AlTiB₄ (P6/mmm, No. 191)
functional: r²SCAN
integrated solar absorptance A_sol of an optically flat surface: 47 %
Q_LSP (−ε′/ε″) at 555 nm: 0.00
reflectivity R(λ = 555 nm): 47 %
visible light transmission (VLT) at 10 nm film thickness: 27 %
variation of reflectance R with polarisation at 555 nm: 5 points
middle principal plasma frequency normalised by the highest: 0.90

Pd₃Cs₂Si₃ (C2, No. 5)
functional: r²SCAN+rVV10
E_f: -0.41 eV/atom

Na₃N (R3̄m, No. 166)
functional: r²SCAN+rVV10
transport spin polarisation P_t (negative for minority spin): 0.0 %
root-mean-square band velocity at E_F: 8.71 10⁵ m/s
minimum plasma energy ħω_p over all directions: 0.15 eV
product of bulk resistivity and electron mean free path: 21.3 10⁻¹⁶ Ω m²
ρ_0λ along the optimal transport axis: 14.2 10⁻¹⁶ Ω m²
maximum plasma frequency over all directions: 5.60 eV

FeNiF₆ (P1̄, No. 2)
functional: r²SCAN+U
net magnetic moment μ: 0.00 μ_B/atom

Pt4Cd3Ge5 (P-43m)
functional: PBEsol
mass per unit volume: 10.73 g cm⁻³
density of states at the Fermi energy: 0.37 per eV per atom

ThPb₂O₄ (P3̄m1, No. 164)
functional: HSE06
calculated lowest direct bandgap: 3.80 eV
mass per unit volume: 8.98 g cm⁻³
energy relative to competing phases: 64 meV/atom

Cd₂Ni₃S₂ (R3̄m, No. 166)
functional: PBEsol
volume: 15.6 Å^3/atom

Ga₃Na₄Ge₃O₁₂Cl sodalite
functional: r²SCAN
hydrostatic charge constant (d_h): 0.0 pC/N
largest shear piezoelectric strain constant: 6.8 pC/N
maximum thickness-shear mode (TSM) coupling k²: 2.5 %

RbRhP (P4/nmm)
functional: r²SCAN+rVV10
volume: 28.5 Å^3/atom

KAlF4 (P4/mbm)
functional: r²SCAN
mass per unit volume: 3.03 g cm⁻³
energy relative to competing phases: -4 meV/atom
E_coh: 4.97 eV/atom

ZnCsI₃ (P1̄, No. 2)
functional: r²SCAN
net magnetic moment μ: 0.00 μ_B/atom

WAgO₂I₂ (I4̄m2, No. 119)
functional: r²SCAN+rVV10
mass per unit volume: 6.77 g cm⁻³
energy relative to competing phases: 198 meV/atom
E_coh: 4.35 eV/atom
density of states at the Fermi energy: 0.16 per eV per atom

SnSc₄CN₂ (P3m1, No. 156)
functional: r²SCAN
mass per unit volume: 4.76 g cm⁻³
energy relative to competing phases: 69 meV/atom
E_coh: 5.96 eV/atom
density of states at the Fermi energy: 0.17 per eV per atom

Sc₂TeS₂ (Immm, No. 71)
functional: r²SCAN
mass per unit volume: 3.71 g cm⁻³
energy relative to competing phases: 20 meV/atom
E_coh: 5.17 eV/atom

α-BeI₂
functional: r²SCAN+rVV10, averaged at 300 K
average hole effective mass: 1.96 m0

Sn₂Hg₃K₂F₁₂ (C2/m, No. 12), gap: HSE06, wavelength: 589, thickness: 500
functional: an independent-particle absorption spectrum (r²SCAN, shifted to HSE06's gap)
calculated absorption onset relative to the band gap: 0.13 eV
n(589 nm): 1.89
Δn(589 nm): 0.594

Na2PdSe2 (Cmc21)
functional: r²SCAN
mass per unit volume: 4.58 g cm⁻³
energy relative to competing phases: -38 meV/atom
E_coh: 3.21 eV/atom

Pd₃CaP (P4/nmm, No. 129)
functional: r²SCAN
E_f: -0.85 eV/atom

VNbCaO₆ (P1, No. 1)
functional: r²SCAN+rVV10
E_f: -2.98 eV/atom

Hg₂₄B₁₄O₃₃ (R3, No. 146)
functional: r²SCAN
net magnetic moment μ: 0.00 μ_B/atom

ordered Na₀.₅Li₀.₅S (P6₃/mmc, No. 194)
functional: r²SCAN
volume: 19.4 Å^3/atom

Ge2As2Te5 (P-3m1)
functional: r²SCAN+D4
calculated lowest direct bandgap: 0.41 eV

Cd₂TeI₂ (I4̄m2, No. 119)
functional: HSE06
calculated bandgap: 2.44 eV

rutile TiO2 (P42/mnm)
functional: r²SCAN with independent particles and G0W0's gap, at long wavelengths
long-wavelength birefringence in the independent-particle approximation: 0.185
static refractive index in the independent-particle approximation: 2.45
measured: size of the birefringence 0.287 (rutile, at 589 nm), refractive index 2.903 (rutile, at 589 nm, higher of two principal indices)

rutile SnO2 (P42/mnm)
functional: HSE06
volume: 12.0 Å^3/atom
measured: volume 11.92 Å³/atom (diffraction)

double perovskite InAgCs₂Br₆ (Fm3̄m, No. 225)
functional: r²SCAN+rVV10
static relative permittivity: 9.1

AgFeCaAs₂ (P2₁/c, No. 14)
functional: r²SCAN
average electron effective mass: 1.17 m0

AcGeTe₆ (Cm, No. 8)
functional: r²SCAN+D4
net magnetic moment μ: 0.00 μ_B/atom

Sm3TaO7 (C2221)
functional: r²SCAN
elastic shear modulus: 82 GPa
modulus of elasticity: 207 GPa

Zr₂Si₃ (Pmmn, No. 59)
functional: phonons alone in r²SCAN, at 300 K
electron MFP at room temperature from r²SCAN: 10.1 nm

Cu₃K₃Sb₂ (R3̄m, No. 166)
functional: r²SCAN+rVV10
calculated Kane energy at the minimum direct band gap: 2.67 eV

LiAuS2 (Cm)
functional: PBE
mass per unit volume: 5.08 g cm⁻³
energy relative to competing phases: 65 meV/atom
E_coh: 3.19 eV/atom